First-principles data

- NaFe2F6 [P1]: r2SCAN+U cell volume per atom 13.1 Å^3/atom
- monoclinic In5RbS8 [C2/m, no. 12]: r2SCAN+rVV10 cell volume per atom 23.6 Å^3/atom
- orthorhombic V3O5 [Cmcm, no. 63]: r2SCAN+U cell volume per atom 11.2 Å^3/atom [experimental value: V3O5 (C2/c): volume 10.17 Å³/atom (diffraction)]
- tetragonal PtGd [I41/amd, no. 141]: DFT (r2SCAN) cell volume per atom 22.8 Å^3/atom [experimental value: PtGd (Pnma): volume 22.25 Å³/atom (diffraction)]